* K₂SnF₆ (No. 225): r2SCAN meta-GGA volume 16 Å³ per atom
* NbWNi2Rh2 (Imm2): SevenNet-l3i5 (machine-learned potential) volume 14 Å³ per atom
* BaAg₂SiSe₂Te₂ (No. 42): PET-OMAD-S (machine-learned potential) volume 28 Å³ per atom
* TiMoReS₆ (No. 156), at 2 GPa: rVV10 volume 18 Å³ per atom
* rutile TaO₂ (No. 136), -1.2% biaxial strain in the (110) plane: PET-MAD-S 1.6 (machine-learned potential) volume 11 Å³ per atom; vs lab value: unstrained TaO2 (I41/a): volume = 11.31 Å³/atom (diffraction)
* pyrite-type PbO₂ (No. 205), +4.5% uniaxial strain along [001]: TM volume 13 Å³ per atom; vs lab value: unstrained PbO2 (P42/mnm): volume = 13.88 Å³/atom (diffraction)
* VAu₂ (No. 71): HSE06 hybrid DFT (remark: not the ground state; doubtful: it relaxed to a cell whose proportions differ from the given one's by over 8%) volume 17 Å³ per atom; vs lab value: VAu2 (Cmcm): volume = 15.93 Å³/atom (diffraction)
* LiHg₂GaSe₄ (No. 82): DFT (PBEsol) volume 26 Å³ per atom
* HgPbZn₂S₃Se (No. 8): PET-OMat-S (machine-learned potential) volume 27 Å³ per atom
* BaSe (P63/mmc): CHGNet 0.3.0 (machine-learned potential) volume 45 Å³ per atom; vs lab value: BaSe (Fm-3m): volume = 35.94 Å³/atom (diffraction)
* C₄H₆Cl₁₀Ge₄ (No. 2), -0.5% uniaxial strain along [010]: r²SCAN+D3(BJ) volume 19 Å³ per atom
* CrPd₈ (No. 139), spins alternating (001) planes: DFT (PBEsol) volume 14 Å³ per atom